DFT results

Calculations on TiHfN2 (space group P4/mmm, No. 123) with LDA yield a near-Fermi-level density of states (DOS, window half-width ≈ 0.2 eV) of 0.392 states/eV per atom and an avg. Fermi velocity vF of 7.659 10⁵ m/s.
Calculations on a (111) slab of fluorite-type CoSi2 (t_film = 12.3 Å) with PBEsol yield a near-Fermi-level density of states (DOS, window half-width ≈ 0.2 eV) of 0.522 states/eV per atom.
With rSCAN, we obtain for a (001)-oriented film of K (film thickness ~8 Å) a near-Fermi-level density of states (DOS, window half-width ≈ 0.2 eV) of 0.888 states/eV per atom.
Calculations on Ag2Au (space group P-3m1, No. 164) with r2SCAN yield a near-Fermi-level density of states (DOS, window half-width ≈ 0.2 eV) of 0.263 states/eV per atom and an avg. Fermi velocity vF of 13.49 10⁵ m/s.
Calculations on RuNiAl6 (space group P-6m2) with LDA yield a near-Fermi-level density of states (DOS, window half-width ≈ 0.2 eV) of 0.347 states/eV per atom, a polycrystalline shear modulus in the Voigt-Reuss-Hill approximation of 44.94 GPa, a modulus of elasticity (Hill average) of 121.8 GPa, a single-crystal elastic constant C11 of 207.8 GPa, a single-crystal elastic constant C12 of 167.6 GPa and a single-crystal elastic constant C13 of 53.42 GPa.
With r2SCAN, we obtain for the (001) surface of FeB-type TiSi (space group Pnma) (12.4 Å film) a near-Fermi-level density of states (DOS, window half-width ≈ 0.2 eV) of 0.727 states/eV per atom.
Calculations on SnAuCu (space group I4/mmm, No. 139) with PBEsol yield a near-Fermi-level density of states (DOS, window half-width ≈ 0.2 eV) of 0.289 states/eV per atom.
With rev-vdW-DF2, we obtain for delta′-NbN (space group P63/mmc) a near-Fermi-level density of states (DOS, window half-width ≈ 0.2 eV) of 0.205 states/eV per atom and an avg. Fermi velocity vF of 4.486 10⁵ m/s.
Calculations on beta1-ZnNi with WC yield a near-Fermi-level density of states (DOS, window half-width ≈ 0.2 eV) of 0.301 states/eV per atom and an avg. Fermi velocity vF of 7.075 10⁵ m/s.
With LDA, we obtain for white tin (Sn) a near-Fermi-level density of states (DOS, window half-width ≈ 0.2 eV) of 0.472 states/eV per atom and an avg. Fermi velocity vF of 12.81 10⁵ m/s.
Experimentally, Au4Cr (I4/m) has an ordered moment of 3.2 μB (Au4X structure, for Cr, literature magnetic measurement). Calculations on Au4Cr (space group I4/m, No. 87) with RPBE yield a near-Fermi-level density of states (DOS, window half-width ≈ 0.2 eV) of 0.431 states/eV per atom, a degree of spin polarisation around EF of 21.79 % and a largest local magnetic moment (spin contribution) of 3.777 μB.
With vdW-DF-cx, we obtain for a (110)-oriented film of PtFe (~8 Å thick, outermost Fe replaced by Mn) a near-Fermi-level density of states (DOS, window half-width ≈ 0.2 eV) of 0.847 states/eV per atom, a degree of spin polarisation around EF of -28.69 % and a largest local magnetic moment (spin contribution) of 4.122 μB.
Calculations on a (110) slab of WNi (space group P4/mmm, No. 123) (t_film = 7.5 Å) with r2SCAN yield a near-Fermi-level density of states (DOS, window half-width ≈ 0.2 eV) of 0.893 states/eV per atom.
With PBEsol, we obtain for a (111) slab of L12 Ag3Mg (t_film = 4.7 Å) a near-Fermi-level density of states (DOS, window half-width ≈ 0.2 eV) of 0.378 states/eV per atom.
With optB88-vdW, we obtain for a (010) slab of PdTiSi2 (space group Pmc2_1, No. 26) (t_film = 9.5 Å) a near-Fermi-level density of states (DOS, window half-width ≈ 0.2 eV) of 0.544 states/eV per atom.
Calculations on a (110)-oriented film of ZnPdZr2 (~10 Å thick, outermost Pd replaced by Co) with PBE yield a near-Fermi-level density of states (DOS, window half-width ≈ 0.2 eV) of 1.193 states/eV per atom.
Calculations on a (110) slab of CsCl-type CoHf (t_film = 8.8 Å) with PBEsol (remark: not the ground state) yield a near-Fermi-level density of states (DOS, window half-width ≈ 0.2 eV) of 0.681 states/eV per atom and a largest local magnetic moment (spin contribution) of 0.000 μB.
With r2SCAN, we obtain for WMoSi4 (space group Cmmm, No. 65) (remark: doubtful) a near-Fermi-level density of states (DOS, window half-width ≈ 0.2 eV) of 0.070 states/eV per atom.
With PBEsol, we obtain for Au2NdSi2 (space group I4/mmm, No. 139) (remark: not the ground state) a near-Fermi-level density of states (DOS, window half-width ≈ 0.2 eV) of 1.198 states/eV per atom, a degree of spin polarisation around EF of 76.35 % and a largest local magnetic moment (spin contribution) of 3.065 μB.
With LDA, we obtain for a (001) slab of Al5Cd (space group P2/m, No. 10) (t_film = 21.6 Å) a near-Fermi-level density of states (DOS, window half-width ≈ 0.2 eV) of 0.442 states/eV per atom.
With r2SCAN, we obtain for Sc2Ni2Sn (space group P4/mbm) a near-Fermi-level density of states (DOS, window half-width ≈ 0.2 eV) of 0.646 states/eV per atom.
Calculations on a (100) slab of NiPtGe2 (space group Pmn2_1, No. 31) (t_film = 3.6 Å) with PBEsol yield a near-Fermi-level density of states (DOS, window half-width ≈ 0.2 eV) of 0.449 states/eV per atom.
With PBE, we obtain for a (100) slab of Ni7RuSi4 (space group C2/m, No. 12) (t_film = 10.1 Å) a near-Fermi-level density of states (DOS, window half-width ≈ 0.2 eV) of 0.619 states/eV per atom.
With LDA, we obtain for a (001) slab of FeB-type TiB (t_film = 6.7 Å) a near-Fermi-level density of states (DOS, window half-width ≈ 0.2 eV) of 0.803 states/eV per atom.
Calculations on a (010) slab of CoFeB (space group Ima2, No. 46) (t_film = 10.0 Å) with PBEsol yield a near-Fermi-level density of states (DOS, window half-width ≈ 0.2 eV) of 0.852 states/eV per atom, a degree of spin polarisation around EF of -36.37 % and a largest local magnetic moment (spin contribution) of 2.569 μB.
Calculations on Mo (space group Im-3m) with RPBE yield a near-Fermi-level density of states (DOS, window half-width ≈ 0.2 eV) of 0.604 states/eV per atom and an avg. Fermi velocity vF of 8.176 10⁵ m/s.
With r2SCAN, we obtain for the (101) surface of MnSi2 (space group I4/mcm) (5.4 Å film) (remark: doubtful) a near-Fermi-level density of states (DOS, window half-width ≈ 0.2 eV) of 0.759 states/eV per atom.
With PBEsol, we obtain for the (11-20) surface of Nb2CSb MAX phase (space group P63/mmc) (6.6 Å film) a near-Fermi-level density of states (DOS, window half-width ≈ 0.2 eV) of 0.663 states/eV per atom.
Calculations on a (001) slab of Al2Ti (space group I4_1/amd, No. 141) (t_film = 6.0 Å) with PBE yield a near-Fermi-level density of states (DOS, window half-width ≈ 0.2 eV) of 0.444 states/eV per atom.
With PBE, we obtain for a (100)-oriented film of Ni3Fe2 (film thickness ~7 Å, {211}-oriented with respect to the parent cubic axes, Mn in place of the outermost Fe) a near-Fermi-level density of states (DOS, window half-width ≈ 0.2 eV) of 0.859 states/eV per atom, a degree of spin polarisation around EF of -59.97 % and a largest local magnetic moment (spin contribution) of 4.080 μB.
Calculations on a freestanding sheet of ReMoS4 (space group C2/m, No. 12) (1-layer-thick film) with LDA (VWN) yield a near-Fermi-level density of states (DOS, window half-width ≈ 0.2 eV) of 0.507 states/eV per atom.
Calculations on a (101) slab of C16 NiZr2 (space group I4/mcm, No. 140) (t_film = 8.2 Å) with PBE yield a near-Fermi-level density of states (DOS, window half-width ≈ 0.2 eV) of 1.266 states/eV per atom.